Calculated properties

Crystal & Symmetry & Case & Functional & Remark & Highest-frequency Γ mode without LO–TO splitting [1/cm] & measured \\
\hline
IrAg2CuAl4 & P3m1 & +1.6% uniaxial strain along [11-20] & GGA-PBEsol & without LO-TO splitting & 375 & - \\
Ga$_3$Al$_3$InP$_4$Sb$_3$ & Cm & -3% biaxial strain in the (001) plane & SevenNet-0+D3(BJ) (machine-learned potential) & without LO-TO splitting & 439 & - \\
In2BiSbSe4 & P2/m & -1.6% biaxial strain in the (001) plane & PET-OMAD-S (machine-learned potential) & without LO-TO splitting & 153 & - \\
A-gadolinia & - & -3.6% biaxial strain in the (10-10) plane & HISS & without LO-TO splitting & 517 & unstrained Gd2O3 (Ia-3): highest zone-centre phonon = 569 cm⁻¹ (powder, Raman) \\
monoclinic ordered Rb$_{0.5}$Na$_{0.5}$SbS$_2$ & C2, No. 5 & - & GGA-PBEsol & without LO-TO splitting & 320 & - \\
In4SbBi3 & P-43m & - & PET-OMAD-S (machine-learned potential) & without LO-TO splitting & 160 & - \\
NbCsRb$_2$O$_4$ & I-42m & - & GGA-PBEsol & without LO-TO splitting & 798 & - \\
Ga3AlN3As & P3m1 & +3.6% shear strain between [1-100] and [11-20] & r2SCAN meta-GGA & without LO-TO splitting & 647 & - \\